DFT results

crystal	symmetry	case	experiment	functional	atomic volume [Å³ per atom]
magnesium indium selenide (MgIn₂Se₄)	P2₁/m, #11	-	-	HSE06+D3	26.4
CsCo₂O₄	I-4, #82	-	-	r²SCAN+U	19.5
K₂Na₅O₂Br₂Cl	I4/mmm, #139	-	-	r²SCAN	22.1
AlB	R-3m	-	-	r²SCAN	10.5
ScV₄	P4/nmm, #129	spin-paired calculation	-	PBE	15.5
TaMo	Pm-3m, #221	-	-	r²SCAN+rVV10	16.5
Rb₄CdO₃	C2/m, #12	-	-	r²SCAN	24.3
tetragonal pentamolybdenum trisilicide	I4/mcm, #140	-	volume = 14.17 Å³/atom (diffraction)	r²SCAN+rVV10	14.1
RhGe₂	Cmce, #64	-	-	r²SCAN	16.2
GaAlS3	Cc	-	-	HSE06+D3	20.7
SmPt₂Si₂	I4/mmm, #139	-	-	r²SCAN	17.5
Pr2Co2Si2I	P21/m	-	-	r²SCAN	22.0
RbIF	I4/mmm, #139	-	-	r²SCAN+rVV10	29.4
Th₂PtSi₃	Imm2, #44	-	-	r²SCAN+rVV10	20.8
CsCl-type RuSi	Pm-3m	-	-	PBEsol	12.3
AcIr₃In₂	P6/mmm, #191	-	-	PBE	21.0